crystal  symmetry  case  theory  remark  result  lab value
B2 TaRu  Pm-3m, No. 221  -  PBEsol  -  average volume per atom 15.5 Å³ per atom  volume = 16.19 Å³/atom (diffraction)
Ba2BiTaO6  Pmm2  +3% uniaxial strain along [001], other dimensions held  PBE  -  avg. NN distance rNN 2.141 Å; shortest center-to-vertex distance in the Bi coordination polyhedron 2.206 Å; first-shell Bi bond distance (max.) 2.481 Å  -
ScGaAl2N4  Cm  -4.5% uniaxial strain along [010], other dimensions held  PET-MAD-S 1.6 (machine-learned potential)  -  E_strain 25.58 meV atom⁻¹; stress along the uniaxial loading direction (positive for tension) -16.31 GPa  -
trigonal FePtNi2  P3m1, No. 156  -  PW91  -  calculated energy band gap 0.00 eV  -
orthorhombic CoCu  Pmmn, No. 59  -  PBEsol  -  formation enthalpy 0.11 eV atom⁻¹  -
Na6NBi  P-6m2  -  PBEsol  without LO-TO splitting  highest Γ-point phonon frequency 285 cm^-1  -
rhombohedral ScIn2AlO6  R3, No. 146  +3% strain along the [1-100] axis, no transverse cell relaxation  PBEsol  -  E_strain 9.392 meV atom⁻¹; stress along the uniaxial loading direction (positive for tension) 9.155 GPa  -
GeCO4  C2  on the lattice of SiCO4  mBJ  -  calculated smallest valence-to-conduction band gap at the same k-point 5.049 eV  -